DFT results

compound	space group	system	experiment	functional	remark	atomic volume [Å³ per atom]
RhTa3	Fm-3m	-	-	DFT-PBEsol	-	16.5
Cs2AgTlCl2F4	I4/mmm	-	-	r2SCAN+SOC	-	23.4
Ag2MgGeSe4	I-42m	-	-	DFT (r2SCAN)	-	25.9
GaMnInF6	P312	(0001) in-plane biaxial strain of +1.5%	-	AM05	-	17.0
MgSiO3 (magnesium metasilicate)	Ibam	-	MgSiO3 (Pbca): volume 10.39 Å³/atom (diffraction)	DFT (r2SCAN)	-	14.0
Sr2MgAl3	Cm	-	Sr2MgAl3 (P63/mmc): volume 29.69 Å³/atom (293 K, diffraction)	hybrid DFT (HSE06)	-	26.9
ordered Al0.5Ga0.5Se2	P1	-	-	rVV10	-	26.5
FeAlSc6O2	Fm-3m	-	-	MACE-MPA-0 (machine-learned potential)	-	17.2
Ag3O	P-31m	-	volume 15.16 Å³/atom (diffraction)	hybrid DFT (HSE06)	-	15.5
ZnPd2Cu	Fm-3m	-	-	DFT (r2SCAN)	-	13.5
CdSnO3	R3c	-	-	DFT-PBEsol	-	12.4
NaZnCdGaO4	I-4	-	-	vdW-DF3-opt2	-	13.5
YScCu2Ga2	P-3m1	at 9 GPa	-	vdW-DF-cx	-	16.2
SnAlCuSe4	I-4	(001) in-plane biaxial strain of -1%	-	DFT (r2SCAN)	-	24.9
VCu4	C2/m	-	-	DFT (r2SCAN)	not the ground state	12.1
Li2PbGeS4	I-42m	-	-	PET-OMat-S (machine-learned potential)	-	21.4
Cd3Ga3Sb3Se2S	Cm	-	-	MACE-MPA-0 (machine-learned potential)	-	29.2
GdTeCl	P4/nmm	-	-	SevenNet-l3i5 (machine-learned potential)	-	26.5
B3PAsSb	P3m1	-	-	sX-LDA	-	13.8
In3AlS6	R3	-	-	MS-PBEl	-	21.2
VTa2Si2	P4/mbm	-	-	hybrid DFT (HSE06)	-	14.7
HfInPd2	P4/mmm	-	-	hybrid DFT (HSE06)	-	18.2
Zn4Cu6VTa	I4/mmm	at 5 GPa	-	MACE-MPA-0 (machine-learned potential)	-	12.7
ZnSiAs2 (zinc silicon arsenide)	R3m	at 1.5 GPa	-	PET-OMat-S (machine-learned potential)	-	22.1